Simulation summary

* cubic Cu (copper) (space group Fm-3m): PBEsol density 9.372 g/cm³, mean distance to the nearest neighbour 2.516 Å, lattice constant a 3.558 Å, mean distance from the Cu site to its 12 nearest neighbours 2.516 Å [measured: density 8.96 g/cm³ (cubic, 298 K), a = 3.61 Å (cubic)]
* wurtzite aluminum nitride (space group P63mc), +1% biaxial strain parallel to (0001): PBE hole mass (harmonic mean over directions) 0.647 m_e, energy relative to the unstrained cell 2.830 meV/atom, mean in-plane stress, positive in tension 4.312 GPa
* rhombohedral Ti3Ta3Al2 (space group R32), at the lattice parameters of Ti3W3Al2: PBEsol density of states within about 0.2 eV of the Fermi level 1.284 states/eV per atom
* TiP-type zirconium monoarsenide (space group P63/mmc), -1% biaxial strain parallel to (0001): LDA density of states within about 0.2 eV of the Fermi level 0.294 states/eV per atom, energy relative to the unstrained cell 2.316 meV/atom, mean in-plane stress, positive in tension -1.945 GPa
* zinc blende gallium phosphide, (001) plane strained biaxially by +1.6%, remaining dimensions unchanged: PBEsol electron effective mass 0.33 m_e [measured: unstrained GaP (F-43m): electron mass 0.35 m_e (298 K)]
* trigonal GaAlBAs3 (space group P3m1), +1% biaxial strain parallel to (11-20): HSE03 calculated band gap 0.7 eV
* trigonal BeCdSSe (space group P3m1), (0001) plane strained biaxially by -3.6%, remaining dimensions unchanged: PBE calculated smallest direct gap 0.829 eV
* tetragonal Cd2SSe (space group P-4m2), (001) plane strained biaxially by -2.4%, remaining dimensions unchanged: revTPSS electron effective mass 0.10 m_e
* rhombohedral AlScIn2N4 (space group R3m): PBEsol (remark: without LO-TO splitting) highest zone-center phonon 648 cm-1
* zinc blende SiGe (space group F-43m), (001) plane strained biaxially by -2.4%, remaining dimensions unchanged: PBEsol energy relative to the unstrained cell 15.79 meV/atom, mean in-plane stress, positive in tension -5.138 GPa
* rock-salt ScAs (space group Fm-3m), -1% biaxial strain in the (001) plane: r2SCAN resistivity from phonons at 300 K (in the basal plane) 15.69 μΩ cm, resistivity from phonons at 300 K (along c) 17.07 μΩ cm, electron-phonon coupling constant λ 0.100, electrons' mean free path at 300 K 32.15 nm [measured: unstrained ScAs (Fm-3m): resistivity 219 μΩ cm (powder, 300 K, four-lead)]
* tetragonal TaP (tantalum phosphide) (space group I41md): BLYP volume 17 Å³/atom